Simulation summary

At the DFT-LDA level, α-PbO (space group P4/nmm) (+1.5% biaxial strain in the (110) plane) shows a V/N of 19.9 Å³ per atom. When unstrained PbO (P4/nmm) is measured, the volume is 19.68 Å³/atom (77 K, diffraction).
According to DFT (PBEsol), trigonal YAgS$_2$ (space group P$\bar{3}$m1) has a V/N of 20.5 Å³ per atom.
According to DFT (PBEsol), orthorhombic Pd$_2$Pt$_3$Ag$_4$ (space group Fmm2) has a V/N of 15.5 Å³ per atom.
According to r2SCAN meta-GGA, monoclinic La$_3$BiSe$_3$ (space group C2/m) has a V/N of 36.9 Å³ per atom.
According to r2SCAN+D3(BJ), rhombohedral Ga$_3$Al$_2$N$_4$P (space group R3m) (+1% biaxial strain in the (10-10) plane) has a V/N of 12.5 Å³ per atom.
According to DFT-LDA, rhombohedral Ir$_3$Au (space group R$\bar{3}$m) (+2% biaxial strain in the (0001) plane) has a V/N of 14.9 Å³ per atom.
At the HSE03 level, cubic Mn$_2$CrSn (space group F$\bar{4}$3m) shows a V/N of 19.0 Å³ per atom.
According to DFT (PBEsol), TiZnBi (space group I4/mmm) has a V/N of 19.8 Å³ per atom.